We ran HSE on Mg2ZnWO6 [R3] and found that its calculated minimum direct energy gap is 4.66 eV, its calculated E_g (with SOC) is 4.43 eV and its calculated min. direct gap (incl. SOC) is 4.56 eV.

We ran HSE on Ba2Mn2Sb2O [P63/mmc] and found that its calculated minimum direct energy gap is 1.62 eV and its calculated E_g (with SOC) is 1.29 eV. When it is measured, the band gap is 0.59 eV (single crystal, transport gap).

When NaCdGaF6 [P-31c] is calculated with HSE, the calculated minimum direct energy gap is 6.66 eV and the calculated E_g (with SOC) is 6.64 eV.

When CsCuCdF6 [Imma, orthorhombic] is calculated with HSE, the calculated minimum direct energy gap is 3.12 eV.

When Li4Mn2Ti3V3O16 [P1, triclinic] is calculated with r²SCAN+U, the calculated minimum direct energy gap is 1.21 eV.

We ran HSE on InCl3 [C2/m, monoclinic] and found that its calculated minimum direct energy gap is 4.97 eV and its calculated E_g (with SOC) is 4.92 eV.

When K2AgSbCl6 [P-1] is calculated with HSE, the calculated minimum direct energy gap is 3.50 eV, the calculated E_g (with SOC) is 2.59 eV and the calculated min. direct gap (incl. SOC) is 3.28 eV.

When Rb2U3HfO12 [R-3m] is calculated with r²SCAN, the calculated minimum direct energy gap is 2.09 eV and the calculated E_g (with SOC) is 1.64 eV.

We ran HSE on FeRhTeO6 [P4_2nm, tetragonal] and found that its calculated minimum direct energy gap is 2.43 eV and its calculated E_g (with SOC) is 2.44 eV.

When FeBe4Si [F-43m, cubic] is calculated with HSE, the calculated minimum direct energy gap is 1.44 eV and the calculated E_g (with SOC) is 1.24 eV.

When BaCd2BiSb [P3m1, trigonal] is calculated with HSE, the calculated minimum direct energy gap is 0.21 eV and the calculated E_g (with SOC) is 0.00 eV.

When ilmenite-type LiTaO3 is calculated with HSE, the calculated minimum direct energy gap is 6.13 eV, the calculated E_g (with SOC) is 6.08 eV and the calculated min. direct gap (incl. SOC) is 6.12 eV. Experimentally, LiTaO3 (R3c) has a smallest direct gap of 4.9 eV (298 K) and a band gap of 4.71 eV (UV absorption edge).

When NaTlTiF6 [P312, trigonal] is calculated with r²SCAN, the calculated minimum direct energy gap is 3.99 eV and the calculated E_g (with SOC) is 3.91 eV.

When FrH2I [Pmmn, orthorhombic] is calculated with HSE, the calculated minimum direct energy gap is 5.39 eV, the calculated E_g (with SOC) is 5.03 eV and the calculated min. direct gap (incl. SOC) is 5.06 eV.

When Na2YbWO4(PO4) [Ibca, orthorhombic] is calculated with HSE, the calculated minimum direct energy gap is 5.00 eV.

When Sr3CaSb2O9 [P2_1/c, monoclinic] is calculated with HSE, the calculated minimum direct energy gap is 3.48 eV, the calculated E_g (with SOC) is 3.47 eV and the calculated min. direct gap (incl. SOC) is 3.47 eV.

When La4CoCl5 [C2/m, monoclinic] is calculated with HSE, the calculated minimum direct energy gap is 0.76 eV and the calculated E_g (with SOC) is 0.49 eV.

We ran HSE on SiSCl [P-1] and found that its calculated minimum direct energy gap is 4.24 eV and its calculated E_g (with SOC) is 3.39 eV.

When PtSO4 [I222, orthorhombic] is calculated with HSE, the calculated minimum direct energy gap is 3.76 eV, the calculated E_g (with SOC) is 3.43 eV and the calculated min. direct gap (incl. SOC) is 3.56 eV.

We ran HSE on dolerophanite (Cu2O(SO4)) and found that its calculated minimum direct energy gap is 3.50 eV.

We ran r²SCAN+rVV10 on C13H10ClNO [P-1, triclinic] and found that its calculated minimum direct energy gap is 3.29 eV.

We ran HSE on Ba3HoRu2O9 [P63/mmc] (remark: 4f levels left out) and found that its calculated minimum direct energy gap is 1.70 eV.

When K2AgCuCl4 [Imma] is calculated with HSE, the calculated minimum direct energy gap is 3.84 eV and the calculated E_g (with SOC) is 3.81 eV.

We ran HSE on CaZnSiO4 [Cmcm] and found that its calculated minimum direct energy gap is 4.91 eV and its calculated E_g (with SOC) is 4.89 eV.

We ran HSE on ordered Cs0.4Li0.6I [C2/m, monoclinic] and found that its calculated minimum direct energy gap is 4.96 eV, its calculated E_g (with SOC) is 4.67 eV and its calculated min. direct gap (incl. SOC) is 4.67 eV.

When CsBe4(BO3)3 [Pnma, orthorhombic] is calculated with HSE, the calculated minimum direct energy gap is 7.25 eV and the calculated E_g (with SOC) is 7.23 eV.

When Ga3Cm(BO3)4 [R32] is calculated with HSE, the calculated minimum direct energy gap is 6.62 eV and the calculated E_g (with SOC) is 5.78 eV.

We ran HSE on Ba7Ti2Nb4O21 [R-3m, rhombohedral] and found that its calculated minimum direct energy gap is 4.03 eV and its calculated E_g (with SOC) is 4.01 eV.

We ran HSE on C12H19NNiSi [P-1, triclinic] and found that its calculated minimum direct energy gap is 3.82 eV and its calculated E_g (with SOC) is 3.76 eV.

When Na3PbF6 [R3, rhombohedral] is calculated with HSE, the calculated minimum direct energy gap is 1.57 eV and the calculated E_g (with SOC) is 1.28 eV.

When HgAuBr4 [C2/c, monoclinic] is calculated with HSE, the calculated minimum direct energy gap is 1.45 eV.

When ordered Cs0.5Rb0.5SeH [I4/m, tetragonal] is calculated with HSE, the calculated minimum direct energy gap is 3.88 eV and the calculated E_g (with SOC) is 3.85 eV.